{"compound": "cubic perovskite barium titanate", "system": "+4.5% uniaxial strain along [001]", "method": "DFT-r2SCAN", "calculated smallest direct gap [eV]": 2.341, "experiment": "unstrained BaTiO3 (Pm-3m): band gap = 3.41 eV (thermal gap from high-temperature equilibrium conductivity (above 600 C), conductivity minimum vs PO2)"}
{"compound": "Fe₇Co", "space_group": "Immm, orthorhombic", "system": "-0.5% biaxial strain in the (001) plane", "method": "DFT-PBEsol", "length of lattice vector a [Å]": 2.784, "cell parameter along the b axis [Å]": 3.928, "length of lattice vector c [Å]": 15.90, "crystallographic density Dx [g cm⁻³]": 8.594, "mean nearest-neighbour (NN) spacing [Å]": 2.407, "minimum first-shell distance around Fe [Å]": 2.407}
{"compound": "CsCl-type CuZr", "system": "+1% uniaxial strain along [110], other dimensions held", "method": "DFT-PBE", "calculated E_gap [eV]": 0.0}
{"compound": "WNbMo₂", "space_group": "P2/m, monoclinic", "method": "DFT-PBEsol", "frequency of the lowest Γ-point optical mode (negative values denote imaginary frequencies) [cm-1]": 159.2}
{"compound": "WMoO₅", "space_group": "I4mm, tetragonal", "system": "at 5 GPa", "method": "DFT-PBEsol", "average volume per atom [Å³/atom]": 17}
{"compound": "rutile HfO2", "space_group": "P42/mnm", "method": "BLYP", "G_VRH [GPa]": 99.40, "Hill Young's modulus EH [GPa]": 255.6, "elastic constant C11 [GPa]": 255.1, "elastic constant C12 [GPa]": 174.4, "elastic constant C13 [GPa]": 130.3, "experiment": "HfO2 (P21/c): shear modulus = 109.2 GPa (powder, sonic resonance at room temperature), Young's modulus = 283.6 GPa (powder, sonic resonance at room temperature)"}
{"compound": "ScCu₂", "space_group": "I4/mmm, tetragonal", "system": "-0.8% biaxial strain in the (001) plane", "method": "PBE+rVV10L", "average volume per atom [Å³/atom]": 15}
{"compound": "MnGa4", "space_group": "Im-3m", "system": "+1.5% uniaxial strain along [111]", "method": "SevenNet-0 (machine-learned potential)", "strain energy per atom [meV atom⁻¹]": 0.991, "uniaxial stress (+ tensile, − compressive) [GPa]": 1.203}
{"compound": "Sc₂GaAl₃N₆", "space_group": "P1̄, triclinic", "method": "PET-OMAD-S (machine-learned potential)", "G_VRH [GPa]": 159.6, "Hill Young's modulus EH [GPa]": 385.9, "max. Γ phonon freq. (computed cell) [cm-1]": 761.0, "energy difference ΔE with respect to the C2/m arrangement having 57% dissimilar-atom pairs [meV atom⁻¹]": -18.90, "ν_VRH": 0.209, "longitudinal wave speed cL in a polycrystal [km/s]": 9.601}
{"compound": "Pd₂NiSn", "space_group": "Pmmn, orthorhombic", "method": "SevenNet-0 (machine-learned potential)", "average volume per atom [Å³/atom]": 15}
{"compound": "Si₃GeSn₂", "space_group": "I4̄m2, tetragonal", "method": "GW (G₀W₀@PBE)", "calculated smallest direct gap [eV]": 0.770}
{"compound": "gold", "method": "DFT (LDA)", "average volume per atom [Å³/atom]": 17, "experiment": "volume = 16.88 Å³/atom (293 K, diffraction)"}